Calculated properties

| compound | symmetry | case | method | remark | result | lab value |
|---|---|---|---|---|---|---|
| RuO2 | P42/mnm, No. 136 | O_{i}× defect, 24-atom cell | vdW-DF-cx | - | density of states within about 0.4 eV of the Fermi level 0.655 states/eV per atom | - |
| SrPbHfTiO6 | I-4, No. 82 | - | GGA-PBE | doubtful | mean electron mass 0.91 electron masses | - |
| Ge7Si3 | Cm, No. 8 | Li_{i}× defect, 30-atom cell | r²SCAN | - | theoretical widest gap near the Fermi level 0.708 eV; theoretical gap between filled and empty levels 0.000 eV | - |
| PtCuAl3 | P3m1, No. 156 | - | GGA-PBE | - | density of states within about 0.2 eV of the Fermi level 0.205 states/eV per atom | - |
| Ga2NAs | R3m, No. 160 | Sn_{N} defect, 1 in 7 | GGA-PBEsol | - | density of states within about 0.4 eV of the Fermi level 0.145 states/eV per atom | - |
| ZnSnO3(1 0 0) slab | C2/m, No. 12 | 18.9 Å film | GGA-PBE | - | ionization potential 6.09 eV | - |
| Al2SeS | R3m, No. 160 | two-dimensional crystal, 3 layers | GGA-PBEsol | doubtful | electron affinity 4.16 eV | - |
| YScTa2O8 | P2, No. 3 | - | GGA-PBEsol | - | energy of mixing from YTaO4 and ScTaO4 in the P2/c structure 22.35 meV/atom | - |
| ScBiAl2O6 | R3, No. 146 | - | MACE-MPA-0 (machine-learned potential) | - | bulk modulus 148 GPa | - |
| WTiO4 | Pmmm, No. 47 | - | GGA-PBE | - | density of states within about 0.4 eV of the Fermi level 0.473 states/eV per atom | - |
| Co | - | (001)-oriented slab, about 9 Å thick | RPBE | - | net moment 1.73 μB per atom | - |
| marcasite-type FeSe2 | - | - | SevenNet-l3i5 (machine-learned potential) | - | energy of formation -0.38 eV per atom | formation enthalpy = -109 kJ/mol (give or take 0.052, at 298 K) |